crystal, symmetry, case, method, remark, highest optical phonon frequency at Γ [cm-1], measured
monoclinic Bi3InSeTe5, Cm, -, GFN1-xTB (tight binding), without LO-TO splitting, 194, -
wurtzite SiGe, -, (0001) plane strained biaxially by +1.2%, r²SCAN, without LO-TO splitting, 410, "Si0.5Ge0.5 (diamond-type random alloy, Fd-3m): highest zone-centre phonon 490 cm⁻¹ (film, 300 K, Raman scattering)"